DFT results

At the DFT (LDA) level, WTa3C4 in C2/c, No. 15 shows an atomic volume of 10.5 Å3/atom.
According to MACE-MPA-0 (machine-learned potential), kappa-phase W4Hf9S (+1% biaxial strain in the (0001) plane) has an atomic volume of 20.1 Å3/atom.
According to DFT-PBEsol, Eu2SeTe in P4/mmm, No. 123 has an atomic volume of 29.6 Å3/atom.
According to DFT-PBE, Co4Nb3Ti in P4/mmm, No. 123 (+1% biaxial strain in the (001) plane) has an atomic volume of 14.4 Å3/atom.
At the revPBE level, Ga2InP3 in R3, No. 146 (at 1.5 GPa) shows an atomic volume of 23.0 Å3/atom.
According to DFT-PBEsol, R8 Si in R-3 has an atomic volume of 17.8 Å3/atom. Measurements on Si (Fd-3m) find a volume of 20.02 Å³/atom (298 K, diffraction).
According to AM05, Ge3Si2C in P3m1, No. 156 (-1.5% biaxial strain in the (0001) plane) has an atomic volume of 18.0 Å3/atom.
At the DFT-r2SCAN level, CrMoO6 in P4/mbm shows an atomic volume of 12.2 Å3/atom.
At the DFT-PBE level, NiIrSi4 in R-3m, No. 166 shows an atomic volume of 14.5 Å3/atom.
At the PET-OMAD-S (machine-learned potential) level, MnP-type NiSi in Pnma (at 8 GPa) shows an atomic volume of 11.3 Å3/atom. Measurements on NiSi (Pnma) at ambient pressure find a volume of 12.09 Å³/atom (diffraction).
At the DFT-PBEsol level, In3La in Pm-3m, No. 221 shows an atomic volume of 26.0 Å3/atom.
According to MACE-MPA-0 (machine-learned potential), Ti2PbCaO6 in P4mm, No. 99 has an atomic volume of 13.7 Å3/atom.
According to PET-OMat-S (machine-learned potential), Ta2O5 in Pmm2, No. 25 (at 10 GPa) has an atomic volume of 12.2 Å3/atom. When Ta2O5 (Pmmm) at ambient pressure is measured, the volume is 12.73 Å³/atom (diffraction).
According to DFT-PBEsol, NiPd3Co4 in Amm2, No. 38 has an atomic volume of 12.1 Å3/atom.
At the MACE-MPA-0 (machine-learned potential) level, L10 ZnPt (-3.6% biaxial strain in the (001) plane) shows an atomic volume of 14.2 Å3/atom. When unstrained ZnPt (P4/mmm) is measured, the volume is 14.40 Å³/atom (diffraction).
According to DFT-PBE, Ni4CoSi10 in C2/m, No. 12 (-1% biaxial strain in the (001) plane) has an atomic volume of 13.1 Å3/atom.
According to AM05, PtCuAl3 in P3m1 has an atomic volume of 15.3 Å3/atom.
According to DFT-PBEsol, FeB-type NiY in Pnma, No. 62 (+2.25% biaxial strain in the (100) plane) has an atomic volume of 19.6 Å3/atom. As measured, unstrained NiY (Pnma) has a volume of 20.34 Å³/atom (diffraction).
According to GFN1-xTB (tight binding), BN in Fmm2, No. 42 (-1% uniaxial strain along [001]) has an atomic volume of 9.2 Å3/atom. In experiments on unstrained BN (F-43m), the volume is 5.91 Å³/atom (diffraction).
At the PET-MAD-S 1.6 (machine-learned potential) level, spinel In2MgS4 shows an atomic volume of 22.5 Å3/atom. Measurements on it find a volume of 21.80 Å³/atom (diffraction).
According to DFT-PBE, Ti2HfBa3O9 in Amm2, No. 38 has an atomic volume of 13.7 Å3/atom.
According to MACE-MPA-0 (machine-learned potential), Ni3PtGeSi3 in Pm, No. 6 (at 4 GPa) has an atomic volume of 13.0 Å3/atom.
According to DFT-PBEsol, Al5In2As7 in I-4m2, No. 119 (-3% biaxial strain in the (110) plane) has an atomic volume of 23.6 Å3/atom.
At the rev-vdW-DF2 level, Mo2SSeTe2 in P3m1 shows an atomic volume of 22.1 Å3/atom.
According to WC, TaLaO4 in Cmmm, No. 65 has an atomic volume of 14.7 Å3/atom. Measurements on TaLaO4 (Cmc21) find a volume of 13.61 Å³/atom (diffraction).
According to PBE+U, NiS2O5 in C2/c, No. 15 has an atomic volume of 12.9 Å3/atom.
At the rSCAN level, HfSnO4 in Cmmm shows an atomic volume of 12.2 Å3/atom.
At the GFN1-xTB (tight binding) level, GeSn2 in P-3m1, No. 164 (at 3 GPa) shows an atomic volume of 28.8 Å3/atom.
According to DFT-PBEsol, Mo2CrTaN4 in P-6m2, No. 187 (-2.25% uniaxial strain along [11-20]) has an atomic volume of 9.4 Å3/atom.
According to r²SCAN+D3(BJ)+SOC, ZrHfO4 in P-4m2, No. 115 has an atomic volume of 11.1 Å3/atom.
According to DFT-PBEsol, rock salt TiN has an atomic volume of 9.3 Å3/atom. As measured, it has a volume of 9.49 Å³/atom (diffraction).
At the MACE-MPA-0 (machine-learned potential) level, Pd4HfCaP4 in C2/m, No. 12 (-2% uniaxial strain along [010]) shows an atomic volume of 16.2 Å3/atom.